Computed values

C6Co21V2 [Fm-3m]
functional: PBE
enthalpy of formation: 0.0 eV/atom

lautite (CuAsS) [Pnma]
functional: PBE
remark: doubtful: it includes the strain energy of another functional's geometry
enthalpy of formation: -0.2 eV/atom
measured: formation enthalpy -64.11 kJ/mol (298 K, EMF with Cu+ solid electrolyte)

Be3Al [P-6m2]
functional: PET-OMAD-S (machine-learned potential)
remark: doubtful: it relaxed to a cell whose proportions differ from the given one's by over 8%
enthalpy of formation: 0.3 eV/atom

C2SiZr [P63mc]
functional: PBE
enthalpy of formation: 0.0 eV/atom

In2N5Sc2Y [Cmcm]
functional: r2SCAN+rVV10
remark: doubtful: it includes the strain energy of another functional's geometry
enthalpy of formation: -1.3 eV/atom

AlB3Sb4 [C2/m]
functional: LAK
remark: doubtful: it includes the strain energy of another functional's geometry
enthalpy of formation: 0.4 eV/atom

NbSi4Ti [F222]
functional: SevenNet-l3i5 (machine-learned potential)
enthalpy of formation: -0.6 eV/atom

Na2GeO3 (sodium germanate) [Cmc21]
functional: LDA
remark: doubtful: it includes the strain energy of another functional's geometry
enthalpy of formation: -2.0 eV/atom

GaO8Sc3Zn2 [Cm]
functional: PBE
enthalpy of formation: -2.6 eV/atom

OSSr2 [P4/mmm]
functional: PBE
remark: doubtful: it includes the strain energy of another functional's geometry
enthalpy of formation: -2.2 eV/atom

Sr2ZrVS6 [P-3m1]
functional: PBE
enthalpy of formation: -1.5 eV/atom

cubic perovskite yttrium orthoaluminate
functional: PBEsol
enthalpy of formation: -3.3 eV/atom
measured: YAlO3 (perovskite, Pnma): formation enthalpy -1813.4 kJ/mol (298 K)